Computed values

- rhombohedral ordered Cd0.4Zn0.6S0.6Se0.4 (space group R3m), uniaxial [0001] strain of +1.5%: r2SCAN calculated bandgap 1.66 eV
- hexagonal ordered Hg0.5Cd0.5S (space group P6_3mc): PBEsol (remark: doubtful: the gap is so narrow that the bands may be crossed or inverted) calculated bandgap 0.13 eV
- ScMg2Se3F (space group P-6m2), +1.5% biaxial strain in the (0001) plane: HSE06 calculated bandgap 2.64 eV
- Na2VCS (space group P-6m2): r2SCAN calculated bandgap 0.00 eV
- monoclinic NbMo3C2N2 (space group Pm), under biaxial strain of -1.6% in the (010) plane: BLYP calculated bandgap 0.00 eV
- trigonal ordered Ga0.75Al0.25P (space group P3m1): HSE06@PBE calculated bandgap 2.17 eV
- rhombohedral Ga2Al2BP5 (space group R3m), uniaxial [11-20] strain of -1.5%: PBE calculated bandgap 0.73 eV
- tetragonal ordered Sn0.5Ge0.5Pb3 (space group P-42m), under biaxial strain of +0.75% in the (001) plane: PBEsol calculated bandgap 0.00 eV
- monoclinic Ru2RhCo (space group P2/m): rVV10 calculated bandgap 0.00 eV
- WSeTe (space group P-6m2), +0.5% biaxial strain in the (0001) plane: LDA calculated bandgap 0.59 eV
- tetragonal SnO2 (space group I4_1/amd), with the lattice vectors of TiO2: WC calculated bandgap 2.97 eV [experimental value: unstrained SnO2 (P42/mnm): band gap 3.6 eV (300 K, optical)]
- rhombohedral HfCoGe2Si2 (space group R3m), (11-20) in-plane biaxial strain of -3%, no out-of-plane cell relaxation: PBE calculated bandgap 0.00 eV
- RuRhGa2 (space group Fm-3m): PBEsol calculated bandgap 0.00 eV
- rhombohedral HfSiC2 (space group R3m): GW (G0W0 from PBE) calculated bandgap 1.70 eV
- alpha-CsPbBr3, under biaxial strain of +3% in the (111) plane: LDA (VWN) calculated bandgap 1.33 eV
- trigonal BaK2S2 (space group P-3m1): r2SCAN+rVV10 calculated bandgap 3.14 eV
- monoclinic SiGeP2O (space group P2_1), under biaxial strain of +1.5% in the (010) plane: BLYP calculated bandgap 1.41 eV
- zinc-blende ZnS, (001) in-plane biaxial strain of +1%, no out-of-plane cell relaxation: GW (G0W0 from PBEsol) calculated bandgap 3.21 eV [experimental value: unstrained ZnS (zinc blende, F-43m): band gap 3.68 eV (direct, bulk)]
- rutile-type MnF2: r2SCAN calculated bandgap 3.02 eV [experimental value: band gap 9.0 eV (rutile)]
- trigonal Mn5Pd (space group P-3m1), with the lattice vectors of Co5Pd: r2SCAN (remark: doubtful) calculated bandgap 0.00 eV
- orthorhombic IrNiSi2 (space group Pmn2_1), under biaxial strain of +3% in the (001) plane: PBE calculated bandgap 0.00 eV
- monoclinic Fe2CoNiB4 (space group Pm), shear strain of +5.4% between the [001] and [010] directions: revTPSS calculated bandgap 0.00 eV
- Li2ZrF6 (space group P-31m), +1% biaxial strain in the (0001) plane: RPBE calculated bandgap 6.91 eV
- cubic AlP, under biaxial strain of +1% in the (111) plane: revPBE calculated bandgap 1.59 eV [experimental value: unstrained AlP (F-43m): band gap 2.45 eV (300 K, indirect)]
- rhombohedral Tl3AsSe3 (space group R3m): GW (G0W0 from PBE) calculated bandgap 1.22 eV [experimental value: band gap 1.3 eV]
- rhombohedral K3NaCrCl6 (space group R-3m), under an applied pressure of 8 GPa: HSE06 (remark: doubtful: the run may have ended in a false, metastable or unconverged electronic or spin state) calculated bandgap 0.00 eV
- rhombohedral Ag (space group R-3m): PBEsol calculated bandgap 0.00 eV [experimental value: Ag (Fm-3m): band gap 0 eV (a metal, no gap)]
- trigonal AlB3N3As (space group P3m1): r2SCAN+D3(BJ) calculated bandgap 0.00 eV
- orthorhombic HfMo2N3 (space group Immm): PBEsol calculated bandgap 0.00 eV
- Ti2Nb2CN3 (space group Pmmm), +2% biaxial strain in the (100) plane: LDA calculated bandgap 0.00 eV
- monoclinic LiTaO3 (space group P2_1/c): PBEsol calculated bandgap 4.01 eV [experimental value: LiTaO3 (R3c): band gap 4.6 eV]
- GeSi2N4 (space group Pm): HSE06@PBE calculated bandgap 5.24 eV